{"formula": "SiB2O5", "sg": "#5", "xc": "r2SCAN meta-GGA", "STH binding energy [eV]": 0.86, "STH level depth [eV]": 2.25}
{"formula": "InSe containing 10^16.55 Zn atoms/cm³, grown at 550 °C and anion richness 1 (0 = anion-poor, 1 = anion-rich)", "xc": "VASP (PBEsol with hybrid band edges)", "remark": "in holes, at the solubility limit", "doping limit in cm⁻³ (log10)": 1.952}
{"formula": "Li3VS4", "sg": "#215", "xc": "HSE06 hybrid DFT", "calculated minimum direct band gap [eV]": 3.26}
{"formula": "SmPtCu4", "sg": "#216", "xc": "r2SCAN meta-GGA", "atomic volume [A^3/atom]": 14.6}
{"formula": "TlBiF8", "sg": "#1", "xc": "r2SCAN+rVV10", "net magnetization [μ_B/atom]": 0.00}
{"formula": "CH3|Si2|H at −0.7% strain with 8.5×10¹² electrons per cm²", "xc": "Our DFT code (LDA, charged gate)", "band gap change due to the Stark effect [meV]": -2, "Vg [V]": 2.29, "capacitance-equivalent thickness (CET) [nm]": 1.64}
{"formula": "1000 °C-grown GaP + 20% GaAs alloy (anion share 0.48, Zn dopant at 10^19.3 atoms/cm³)", "xc": "VASP (PBEsol with hybrid band edges)", "remark": "in holes, at the solubility limit", "doping limit in cm⁻³ (log10)": 19.63}
{"formula": "Sr2FeTiO6", "sg": "#123", "case": "V_O×, O-rich chemical potentials", "xc": "r2SCAN+U", "energy of formation [eV]": 0.84}
{"formula": "VTcO6", "sg": "#5", "xc": "HSE06 hybrid DFT", "calculated minimum direct band gap [eV]": 2.73}
{"formula": "Ba2Rh5B4", "sg": "Fddd", "xc": "r2SCAN meta-GGA", "atomic volume [A^3/atom]": 15.0}
{"formula": "Li2ThTe3", "sg": "#12", "xc": "r2SCAN+rVV10", "calculated electronic band gap [eV]": 1.63}
{"formula": "cubic In2Ge2O7", "xc": "r2SCAN meta-GGA", "formation energy from the elements [eV per atom]": -1.84}
{"formula": "NdPt3B", "sg": "P4mm", "xc": "r2SCAN meta-GGA", "atomic volume [A^3/atom]": 16.4, "expt.": "volume = 16.06 Å³/atom (diffraction)"}
{"formula": "Li3AlH6", "sg": "#148", "xc": "r2SCAN meta-GGA", "atomic volume [A^3/atom]": 8.7, "expt.": "volume = 8.94 Å³/atom (diffraction)"}
{"formula": "(010) Ba3Si4 surface", "sg": "#71", "xc": "DFT (PBE)", "WF [eV]": 1.88}
{"formula": "RaCu2S2", "sg": "C2/m", "xc": "r2SCAN meta-GGA", "atomic volume [A^3/atom]": 21.3}
{"formula": "(11-20) LaCuZnAs2 surface", "sg": "#156", "xc": "r2SCAN meta-GGA", "surface energy γ [J/m^2]": 0.78}
{"formula": "(211) Th2Zn surface", "sg": "#140", "xc": "DFT (PBE)", "surface energy γ [J/m^2]": 1.12}
{"formula": "NbPtSi", "sg": "#62", "xc": "r2SCAN meta-GGA", "formation energy from the elements [eV per atom]": -0.86}
{"formula": "CsNi2S2", "sg": "#139", "xc": "DFT (PBE)", "formation energy from the elements [eV per atom]": -0.60}
{"formula": "NpGe2Si", "sg": "#123", "xc": "r2SCAN meta-GGA", "largest atomic magnetic moment [Bohr magnetons]": 3.21, "magnetic polarization J [T]": 0.00, "abs(P(EF)) [%]": 0.0, "energy advantage of parallel spin alignment over the best alternative arrangement [meV per magnetic atom]": -145}
{"formula": "CaPd2Si2", "sg": "#139", "xc": "r2SCAN meta-GGA", "net magnetization [μ_B/atom]": 0.00}
{"formula": "Tl3ErTeO6", "sg": "R-3c", "xc": "r2SCAN meta-GGA", "atomic volume [A^3/atom]": 17.9}
{"formula": "Pd/Pt(111), 150 °C", "xc": "Our DFT code (PBE)", "d-band center relative to the Fermi level [eV]": -1.88, "E_exch with layer 2 (minimum) [eV]": -0.05, "adsorption energy (ΔE_ads) for CO [eV]": -1.80, "ν(M–CO) of atop CO [1/cm]": 464}